Calculated properties

Within r²SCAN, EuAcO3 (space group Pnma, No. 62) is found to have a volume of 16.7 Å³ per atom. In the lab, Co3Sb4O6F6 (I-43m) shows a volume of 14.38 Å³/atom (293 K, diffraction). Co3Sb4O6F6 (space group I-43m, No. 217) was studied in r²SCAN, where its volume equals 14.4 Å³ per atom. K2Cu3P2 (space group R-3m) was studied in r²SCAN, where its volume equals 26.1 Å³ per atom. MnVO4 (space group C2/m, No. 12) was studied in r2SCAN+U+rVV10, where its volume equals 11.9 Å³ per atom.